- C24H15F6O8PS8 (P-1): LDA calculated band gap E_g 0.16 eV
- C2H8FN4O4P (No. 9), under uniaxial strain of -0.5% in the [001] direction: HSE06+D3 calculated band gap E_g 6.69 eV
- TiPtGe (P4/nmm): HSE12 calculated band gap E_g 0.00 eV
- Ba4GaTaO8 (No. 65): mBJ calculated band gap E_g 4.61 eV
- ScRh3B (No. 221): v2-sregTM calculated band gap E_g 0.00 eV
- selenium (Se) (No. 20): rev-vdW-DF2 calculated band gap E_g 0.73 eV [expt.: Se (trigonal): band gap 1.8 eV (300 K, direct)]
- BaCdO2 (P3121): DD-RSH-CAM calculated band gap E_g 3.96 eV
- Ac2HfN2Te2 (No. 139): r2SCAN calculated band gap E_g 1.24 eV
- Rh3NiAl6 (No. 38), at a pressure of 8 GPa: HSE06 calculated band gap E_g 0.00 eV
- ytterbium oxychloride (YbOCl) (No. 166), under uniaxial strain of -3% in the [11-20] direction: HSE06+D3 (remark: 4f levels left out) calculated band gap E_g 6.08 eV
- HfSn2Te6 (C2/m), -0.5% uniaxial strain along [001]: MS-B86bl calculated band gap E_g 0.00 eV
- C7H8N4Te (P21): HISS calculated band gap E_g 2.69 eV
- Pb2Y2ZnW2O12 (No. 148), biaxially strained by +0.5% in the (0001) plane: SCAN calculated band gap E_g 2.88 eV
- RhPtAgAl (No. 216): HSE06 calculated band gap E_g 0.00 eV
- Sn3Zr2SSe9 (No. 156): LDA calculated band gap E_g 0.25 eV
- Sc2MnCdC (P4/mmm), on the lattice of Sc2MnAuC: HSE06 calculated band gap E_g 0.00 eV
- manganese(III) fluoride (MnF3) (No. 221), without spin polarization: r2SCAN calculated band gap E_g 0.00 eV
- C3H3N7S3 (No. 2), at a pressure of 1.5 GPa: HSE06+D3 calculated band gap E_g 1.59 eV
- NpSi2 (C2/c): rVV10 calculated band gap E_g 0.00 eV
- Y2TiMoCSi2 (Cm): HSE06 calculated band gap E_g 0.00 eV
- Pt2Cu2Ga (No. 166): HISS calculated band gap E_g 0.00 eV
- Ba3AlO4F (No. 140): r²SCANh calculated band gap E_g 5.32 eV
- KSbTe2 (No. 160): HSE06 calculated band gap E_g 1.03 eV
- C6H6O7 (P212121), at 1.5 GPa: GW (G0W0 from r²SCAN) calculated band gap E_g 7.89 eV
- Na2HgSnS2Te2 (No. 42): HSEsol calculated band gap E_g 0.61 eV
- Ir2PtNi (No. 119): optB88-vdW calculated band gap E_g 0.00 eV
- Pb2HgSeTe2 (I4/mmm): HSE06 calculated band gap E_g 0.00 eV
- arsenic trisulfide (As2S3) (No. 2), under uniaxial strain of +1% in the [010] direction: HSE06+D3 calculated band gap E_g 2.84 eV [expt.: unstrained As2S3 (amorphous): optical gap 2.3 eV (absorption edge, glass)]
- LaIrCoO6 (P312), at 8 GPa: GAM calculated band gap E_g 0.00 eV
- epsilon-dititanium nitride (No. 136), biaxially strained by +1.2% in the (100) plane: HSE06 calculated band gap E_g 0.00 eV
- ordered Mg0.25Zn0.25Hg0.5Se0.25Te0.75 (No. 25): LDA (remark: doubtful: the gap is so narrow that the bands may be crossed or inverted) calculated band gap E_g 0.12 eV
- tantalum phosphide (TaP) (No. 109), biaxially strained by +3% in the (100) plane: WC calculated band gap E_g 0.00 eV [expt.: unstrained TaP (I41md): band gap 0 eV (metallic, no gap)]